DFT results

According to r2SCAN, GdScO$_2$ (R-3m) (at 12 GPa) (remark: without LO-TO splitting) has a top optical phonon of 692 cm-1.

According to PBEsol, Sc$_6$InGa$_2$S$_3$ (C2/m) has a density of states within about 0.4 eV of the Fermi level of 0.467 states/eV per atom.

At the PBEsol level, Ru$_2$CuNi (P4mm) shows a resistivity times mean free path, ρλ (mean over directions) of 5.763 10⁻¹⁶ Ω m², a resistivity times mean free path, ρλ (in the basal plane) of 4.916 10⁻¹⁶ Ω m², a resistivity times mean free path, ρλ (along c) of 8.794 10⁻¹⁶ Ω m², a Poisson's ratio (Hill average) of 0.280, a longitudinal speed of sound in a polycrystal of 6.181 km/s and a transverse speed of sound in a polycrystal of 3.418 km/s.

According to MACE-MPA-0 (machine-learned potential), NaYRuH$_6$ (F-43m) has a volume of 10 Å³/atom.

According to r2SCAN+rVV10, Hf3VN4 (Pmmm) has a volume of 11 Å³/atom.

According to r2SCAN-L, MoNi2 (Fd-3m) has a density of states within about 0.2 eV of the Fermi level of 1.321 states/eV per atom.

According to PBEsol, ScNiCuZn (F-43m) has a density of states within about 0.2 eV of the Fermi level of 0.577 states/eV per atom, a mean Fermi velocity of 5.287 10⁵ m/s, a shear modulus (Hill average) of 40.23 GPa, a Young's modulus (Hill average) of 109.1 GPa, an elastic constant C11 of 155.2 GPa and an elastic constant C12 of 112.3 GPa.

At the OFR2 level, Ca$_3$NP (P6$_3$/mmc) shows a volume of 21 Å³/atom. Experiment gives Ca3NP (Pm-3m) a volume of 21.16 Å³/atom (diffraction).

At the LDA level, CsScTe$_2$ (Ama2) shows a hole mass (harmonic mean over directions) of 1.525 m_e.

At the MACE-MPA-0 (machine-learned potential) level, BaZn2O3 (Immm) shows a shear modulus (Hill average) of 48.90 GPa, a Young's modulus (Hill average) of 127.0 GPa, a Poisson's ratio (Hill average) of 0.299, a longitudinal speed of sound in a polycrystal of 5.213 km/s, a transverse speed of sound in a polycrystal of 2.791 km/s and an elastic Debye temperature of 385.7 K.

According to WC, LaAu$_2$Sn$_2$ (I4/mmm) has a volume of 24 Å³/atom.

According to LDA, Li$_2$CdZnSb$_2$ (R3m) has an energy of formation of -0.3 eV/atom.